Task: estimate the HSE06 result for hexagonal TiSiC2 (space group P6_3mc, hexagonal) (+3.6% shear strain between [0001] and [11-20]).
Answer: calculated lowest direct bandgap 1.884 eV

Q: What does SCAN give for monoclinic Al2Ga2S5Se (space group C2, monoclinic) (-0.75% biaxial strain in the (001) plane)?
A: The calculated lowest direct bandgap is 1.689 eV.

Q: What does CAM-B3LYP give for monoclinic C10H10F4N2Zn (space group P2_1/c, monoclinic)?
A: The calculated lowest direct bandgap is 6.679 eV.

Q: What does HSE06@PBE give for Zn2SSe (space group Cm) (+1% uniaxial strain along [100])?
A: The calculated lowest direct bandgap is 2.666 eV.

Q: What does r2SCAN+D3(BJ) give for perfluoromethane phase II (at 1 GPa)?
A: The calculated lowest direct bandgap is 10.77 eV.

Q: What does rev-vdW-DF2 give for monoclinic Zr4SnS10 (space group C2/m, monoclinic) (on the lattice of Zr4SnSe10)?
A: The calculated lowest direct bandgap is 1.077 eV.

Q: What does SCAN give for RbMgBiCl6 (space group P312) (at 4.5 GPa)?
A: The calculated lowest direct bandgap is 4.171 eV.

Q: What does HSE06+D3 give for triclinic C6H4F4Br2N2 (space group P-1, triclinic) (on the lattice of C6H4F4I2N2)?
A: The calculated lowest direct bandgap is 4.911 eV.

Task: estimate the DD-PBE0 result for triclinic C16H22Br6F2P2Sn (space group P-1, triclinic).
Answer: calculated lowest direct bandgap 3.726 eV

Task: estimate the GW (G0W0@r2SCAN) result for monoclinic Bi4Te4SeS (space group P2/m, monoclinic).
Answer: calculated lowest direct bandgap 0.699 eV

Task: estimate the PBEsol+D3(BJ) result for triclinic ZnTl3AsSe4 (space group P1, triclinic) (-0.5% biaxial strain in the (001) plane).
Answer: calculated lowest direct bandgap 0.193 eV

Q: What does HSE06 give for orthorhombic caesium lead triiodide (space group Cmcm, orthorhombic) (+1.6% biaxial strain in the (001) plane, other dimensions held)?
A: The calculated lowest direct bandgap is 3.139 eV and the median photon energy of the optical transitions is 5.445 eV.

Q: What does LC-ωPBE give for hexagonal LiSr2AgP2 (space group P-6m2, hexagonal)?
A: The calculated lowest direct bandgap is 6.087 eV.

Q: What does HSEsol give for trigonal HfZrPtS6 (space group P3m1, trigonal) (on the lattice of HfTiPtS6)?
A: The calculated lowest direct bandgap is 1.947 eV.

Q: What does B1WC give for monoclinic FePSe (space group P2_1/c, monoclinic) (+0.75% uniaxial strain along [001])?
A: The calculated lowest direct bandgap is 1.594 eV.

Task: estimate the LAK result for C10H10Ru (space group Pnma) (+4.5% shear strain between [100] and [001]).
Answer: calculated lowest direct bandgap 3.979 eV

Task: estimate the PBEsol result for monoclinic SrTi3O7 (space group P2_1/m, monoclinic) (+1% uniaxial strain along [100]).
Answer: calculated lowest direct bandgap 2.757 eV

Task: estimate the HSE06 result for cubic Y2Zr2S7 (space group Fd-3m, cubic).
Answer: calculated lowest direct bandgap 1.707 eV

Task: estimate the PBE0-1/3 result for monoclinic Cd3S2Te (space group Cm, monoclinic) (+4.5% biaxial strain in the (001) plane).
Answer: calculated lowest direct bandgap 2.560 eV

Q: What does AM05 give for tetragonal ordered Ge0.5Si0.5O2 (space group P-42_1m, tetragonal) (+1.6% biaxial strain in the (001) plane, other dimensions held)?
A: The calculated lowest direct bandgap is 2.829 eV.

Task: estimate the r2SCAN+rVV10 result for trigonal SnPt2SSe5 (space group P3m1, trigonal).
Answer: calculated lowest direct bandgap 0.997 eV

Q: What does vdW-DF3-opt2 give for monoclinic C5H5FIN (space group P2_1/m, monoclinic) (at 3 GPa)?
A: The calculated lowest direct bandgap is 1.906 eV.

Task: estimate the GLLB-SC result for moganite (silicon(IV) oxide) (space group C2/c, monoclinic).
Answer: calculated lowest direct bandgap 10.08 eV
Experiment gives SiO2 (P42/mnm) an optical gap of 8.75 eV (single crystal, 290 K, optical absorption threshold).

Task: estimate the PBEsol+D3(BJ) result for monoclinic Rb2Al2As2O (space group C2/m, monoclinic).
Answer: calculated lowest direct bandgap 1.871 eV